Calculated properties

Crystal  Space group  Case  Theory  Remark  Result  experiment
Zr2SnB  R-3m  -  MACE-MPA-0 (machine-learned potential)  -  bulk modulus K 70 GPa  -
Se2S  P2_1  -3.6% (001) biaxial strain, out-of-plane dimension fixed  HSE06+D3  -  computed energy band gap 2.46 eV  -
Sb  Pm-3m  -  r²SCAN+rVV10  -  atomic volume 29.2 Å³/atom  volume = 31.55 Å³/atom (diffraction)
Hf6GaAl  P-6m2  -  r²SCAN  -  atomic volume 20.0 Å³/atom  -
Cs2PdTeO6  P-3m1  -  PET-OMAD-S (machine-learned potential)  -  softest optical mode frequency at q = 0 (negative if unstable) 27.30 cm^-1  -
Li2HgSiSe4  Ama2  -  PET-OMAD-S (machine-learned potential)  -  E_f -0.71 eV/atom  -
BaMnAlIn2  P4/mmm  -  LDA  -  average DOS within approximately ±0.2 eV of the Fermi level 0.442 states/eV per atom  -
CeAu4ZnGa  I-4m2  -  GGA-PBEsol  -  average DOS within approximately ±0.4 eV of the Fermi level 1.588 states/eV per atom; spin polarization ratio near the Fermi energy 36.57 %; largest local magnetic moment (spin contribution) 0.424 Bohr magnetons  -
InBiS2  R-3m  +0.8% equibiaxial strain in (0001)  MACE-MPA-0 (machine-learned potential)  -  atomic volume 26.4 Å³/atom  -
YAlCO  R-3m  uniaxial strain ∥ [11-20]: -0.8%  HSE06  -  computed E_g^dir 1.950 eV  -
Fe3Ni  P2/m  uniaxial strain ∥ [100]: +2%  WC  -  average DOS within approximately ±0.2 eV of the Fermi level 1.060 states/eV per atom; average Fermi velocity 2.628 10⁵ m/s; spin polarization ratio near the Fermi energy -32.50 %; largest local magnetic moment (spin contribution) 2.455 Bohr magnetons  -
Y2Cu2Se  P-6m2  -  MS2  doubtful: it includes the strain energy of another functional's geometry  E_f -0.87 eV/atom  -
CrNi3S4  P-43m  -  r²SCAN  -  E_f -0.59 eV/atom  -
Ag2Zn2AlGaS6  P1  -  GGA-PBEsol  -  orientationally averaged effective hole mass (harmonic average) 1.102 mₑ; Hill-averaged shear modulus G_H 25.95 GPa; Hill Young's modulus E_H 69.73 GPa; Poisson's ratio from the Hill-averaged bulk and shear moduli 0.344; longitudinal wave velocity of the polycrystalline aggregate 5.014 km/s  -
Cu2GeSe3  Cc  [100]–[010] shear strain: +1.2%  r²SCAN  -  elastic strain energy 0.337 meV atom⁻¹; σ_shear 0.415 GPa  -
NbCo4Pt  F-43m  -  GGA-PBEsol  -  atomic volume 12.1 Å³/atom  -
Li2PbSn  F-43m  -  GGA-PBEsol  -  average DOS within approximately ±0.2 eV of the Fermi level 0.366 states/eV per atom; average Fermi velocity 6.236 10⁵ m/s  -
wurtzite CdTe  -  -  GGA-PBEsol  -  atomic volume 34.2 Å³/atom  CdTe (F-43m): volume = 34.01 Å³/atom (diffraction)
Cu2VGaO4  P-6m2  -  HSE06  doubtful: the run may have ended in a false, metastable or unconverged electronic or spin state  computed energy band gap 0.00 eV  -
SrCaS2O8  R-3  uniaxial strain ∥ [0001]: -0.8%  WC  -  orientationally averaged effective hole mass (harmonic average) 2.857 mₑ  -
Cr8Co  I4/mmm  uniaxial strain ∥ [100]: -2.4%  GGA-PBEsol  -  average DOS within approximately ±0.2 eV of the Fermi level 1.006 states/eV per atom; spin polarization ratio near the Fermi energy 12.91 %; largest local magnetic moment (spin contribution) 1.260 Bohr magnetons; elastic strain energy 7.458 meV atom⁻¹; uniaxial tensile stress (negative in compression) -8.912 GPa  -
SnP  R-3m  -  rev-vdW-DF2  -  average DOS within approximately ±0.2 eV of the Fermi level 0.089 states/eV per atom; Hill-averaged shear modulus G_H 20.35 GPa; Hill Young's modulus E_H 51.51 GPa; C11 94.00 GPa; C12 27.42 GPa; C13 14.32 GPa  -
Ca2TaZrO6  R3  -  MACE-MPA-0 (machine-learned potential)  -  atomic volume 13.2 Å³/atom  -
CdHgZn2Te4  Pm  -  Stillinger-Weber (force field)  -  bulk modulus K 48 GPa  -
La2CdS4  Fd-3m  -  WC  doubtful  orientationally averaged effective hole mass (harmonic average) 0.778 mₑ  -
Tl2SnCl6  Fm-3m  +1.5% equibiaxial strain in (001)  LDA  -  atomic volume 24.7 Å³/atom  unstrained Tl2SnCl6 (Fm-3m): volume = 27.53 Å³/atom (diffraction)
ScBiTe  P4/nmm  -  PET-OMAD-S (machine-learned potential)  -  atomic volume 26.4 Å³/atom  -
Li2Al2SeTe3  C2  -  SG4  -  effective mass of electrons 0.36 mₑ  -
CaTiF6  Fm-3m  -  HSE06  -  computed E_g^dir 6.994 eV  -
Ti4Cu3  I4/mmm  using the Ti4Ag3 cell parameters  GAM  -  computed energy band gap 0.00 eV  -
CsKNaYCl6  F-43m  -  GGA-PBEsol  doubtful  softest optical mode frequency at q = 0 (negative if unstable) -50.38 cm^-1  -
Mo2P  I4/mcm  -  GGA-PBEsol  -  C33 240.2 GPa; C44 74.19 GPa; Poisson's ratio from the Hill-averaged bulk and shear moduli 0.358; longitudinal wave velocity of the polycrystalline aggregate 6.381 km/s; isotropic aggregate V_S 3.002 km/s; θ_D from the mean sound velocity 419.4 K  -